## Co2 Ni1 Ru3 in Amm2
DFT (PBEsol) results
volume per atom: 11.9 Å3/atom

## CdZnTe2 in Pmn21
PET-OMat-S (machine-learned potential) results
volume per atom: 32.8 Å3/atom

## reidite (ZrSiO4) in I41/a, +0.75% biaxial strain in the (110) plane
DFT (PBEsol) results
volume per atom: 9.9 Å3/atom
lab value: unstrained ZrSiO4 (I41/a): volume 10.09 Å³/atom (diffraction)

## C34H54Te2 in P-1
rVV10 results
remark: doubtful: the cell isn't fully relaxed
volume per atom: 8.4 Å3/atom